DFT results

According to GW (G0W0 from PBE), c-BAs has a calculated min. direct gap of 4.107 eV. As measured, BAs (F-43m) has a smallest direct gap of 4.12 eV (298 K, ellipsometry).
At the GGA-PBEsol level, YAl7N8 (P3m1, no. 156) shows a calculated min. direct gap of 2.596 eV.
At the HSE06@PBE level, SiO2 (P6222) (+1.5% uniaxial strain along [1-100]) shows a calculated min. direct gap of 7.740 eV. When unstrained SiO2 (P42/mnm) is measured, the optical gap is 8.75 eV (single crystal, 290 K, optical absorption threshold).
According to SCAN, Y3Sc4N7 (R-3m, no. 166) (ordered, space group R-3m, 14% unlike pairs) has a calculated min. direct gap of 1.017 eV.
According to mBJ, Ba2ZrSnO6 (P4/mmm, no. 123) has a calculated min. direct gap of 3.995 eV. Experimentally, BaZr0.5Sn0.5O3 (alloy, Pm-3m) has a band gap of 4.2 eV (UV-vis diffuse reflectance at room temperature).
According to GGA-PBE, wurtzite AlP (P6_3mc, no. 186) has a calculated min. direct gap of 2.415 eV. As measured, AlP (F-43m) has a smallest direct gap of 3.55 eV (300 K).
According to GGA-PBE, K2AgAlCl6 (Fm-3m, no. 225) has a calculated min. direct gap of 2.186 eV.
According to PBE+D3(BJ), ordered InTe0.5Se0.5 (Cm, no. 8) (-3.6% biaxial strain in (001), no Poisson relaxation) has a calculated min. direct gap of 0.688 eV.
At the PBE0 level, Y2ScGaO6 (R3, no. 146) shows a calculated min. direct gap of 6.733 eV.
At the PW91 level, an atomically thin sheet of MoSeTe shows a calculated min. direct gap of 1.272 eV.
According to PBE+D3(BJ), ordered In0.25Ga0.75Se (P3m1, no. 156) has a calculated min. direct gap of 0.539 eV.
According to GGA-PBE, Ca2NH (P-3m1, no. 164) has a calculated min. direct gap of 1.874 eV.